Q: What does SevenNet-0 (machine-learned potential) give for marcasite FeTe2?
A: The atomic volume is 21 Å³ per atom.
In the lab, it shows a volume of 21.44 Å³/atom (diffraction).

Q: What does PBE+U give for the (100) surface of TiVO4 (space group P-421m) (6.9 Å film)?
A: The computed band gap is 0.0 eV.

Task: estimate the SCAN result for a sheet of BiNbCl (space group P3m1) (4-layer) (remark: doubtful).
Answer: electron work function 4.0 eV

Q: What does rigid-ion Morse (force field) give for LiAlSiGeO6 (space group C2)?
A: The atomic volume is 10 Å³ per atom.

Q: What does r2SCAN+D3(BJ) give for substitutional Bi on the Te site (Bi_Te) (site 2 of 4) in Pt2TiZrTe8 (space group P2/m) (6.25% Bi-doped)?
A: The a-axis lattice constant is 6.886 Å, the b is 3.970 Å, the c is 11.99 Å, the average distance from the impurity site to the 3 nearest atoms is 2.773 Å and the atomic volume change ΔΩ/Ω0 is 0.482 %.

Task: estimate the DFT-r2SCAN result for substitutional Si on the P site (Si_P) in VInP2Br2 (space group P-6m2) (25% Si-doped).
Answer: density of states within about 0.4 eV of the Fermi energy 0.534 states/eV per atom

Q: What does DFT-PBE give for Zr6ScMgSi8 (space group C2)?
A: The density is 4.908 g cm⁻³, the mean NN distance is 2.589 Å, the a-axis lattice constant is 8.420 Å, the b is 9.927 Å, the c is 7.648 Å and the conventional unit-cell parameter β is 117.1 deg.

Task: estimate the DFT-PBE result for a (11-20) film of AlBAs2 (approximately 9 Å thick, {110} in cubic notation, with phosphorus replacing the outermost arsenic).
Answer: computed band gap 0.4 eV

Q: What does PBE+D3(BJ) give for Sb substituting for W in WMoS2Se2 (space group P-6m2) (1 in 4)?
A: The energy of substitution is 4.7 eV.

Task: estimate the DFT-PBEsol result for substitutional Al on the Ge site (Al_Ge) in a sheet of ordered Sn0.5Ge0.5S2 (25% Al-doped) (remark: doubtful).
Answer: total magnetic moment per cell 0.000 Bohr magnetons and largest on-site spin moment 0.000 Bohr magnetons

Task: estimate the DFT-r2SCAN result for a neutral W vacancy in IrWO5 (space group Amm2) (28-atom cell, from the pure elements).
Answer: E_f 9.8 eV

Q: What does PBE+D3(BJ) give for a sheet of ReMo2S6 (space group Cm) (1 ML)?
A: The density of states within about 0.2 eV of the Fermi energy is 0.497 states/eV per atom.

Q: What does PET-OMAD-S (machine-learned potential) give for the neutral Hg vacancy (V_Hg) in SnHgNa2 (space group F-43m) (32-atom cell, chemical potentials of the pure elements)?
A: The E_f is 1.1 eV.

Q: What does DFT-PBE give for the neutral Nb vacancy (V_Nb) in a sheet of WNbS4 (36-atom supercell) (remark: doubtful)?
A: The density of states within about 0.4 eV of the Fermi energy is 0.510 states/eV per atom.

Task: estimate the EAM (force field) result for AuTaZr2 (space group Ama2).
Answer: bulk modulus B0 132 GPa

Q: What does GFN1-xTB (tight binding) give for substitutional B on the Ge site (B_Ge) in ordered Ge0.125Si0.875 (space group P-43m) (1/8 substitution)?
A: The computed largest spacing between adjacent energy levels near the Fermi level is 0.229 eV and the computed energy separation between the highest filled and lowest empty states is 0.000 eV.

Task: estimate the DFT-PBEsol result for the (11-20) face of Si2CGe (space group P3m1) (d_slab = 5.1 Å).
Answer: surface energy 0.7 J/m^2

Q: What does PBE+D3(BJ) give for the (11-20) face of ordered Ga0.5Al0.5N (space group P3m1) (d_slab = 6.3 Å)?
A: The E_vac − E_VBM is 5.8 eV.

Task: estimate the B3LYP result for AlGa2P2As (space group P3m1).
Answer: computed largest spacing between adjacent energy levels near the Fermi level 2.780 eV and computed energy separation between the highest filled and lowest empty states 2.780 eV

Task: estimate the PET-OMAD-S (machine-learned potential) result for the neutral Zr vacancy (V_Zr) in ZrHfSe2Te2 (space group Pm) (24-atom cell, chemical potentials of the pure elements) (remark: doubtful: it includes the strain energy of another functional's geometry).
Answer: E_f 5.0 eV

Q: What does WC give for a neutral Te vacancy in a sheet of Sc2SeTe2 (35-atom cell) (remark: doubtful)?
A: The electron work function is 4.7 eV.

Q: What does DFT-PBE give for In3PAs2 (space group P3m1)?
A: The a-axis lattice constant is 4.311 Å, the c is 10.57 Å, the density is 5.128 g cm⁻³, the mean NN distance is 2.623 Å and the minimum nearest-neighbour distance is 2.581 Å.

Q: What does DFT-PBE give for the (11-20) face of SnGe2Se2Te (space group P3m1) (d_slab = 4.2 Å)?
A: The E_vac − E_VBM is 4.9 eV.

Q: What does HSE06@PBE give for substitutional Se on the S site (Se_S) in greenockite (CdS) (1/18 substitution)?
A: The computed largest spacing between adjacent energy levels near the Fermi level is 2.166 eV and the computed energy separation between the highest filled and lowest empty states is 2.166 eV.
In experiments on undoped CdS (wurtzite, P63mc), the band gap is 2.45 eV.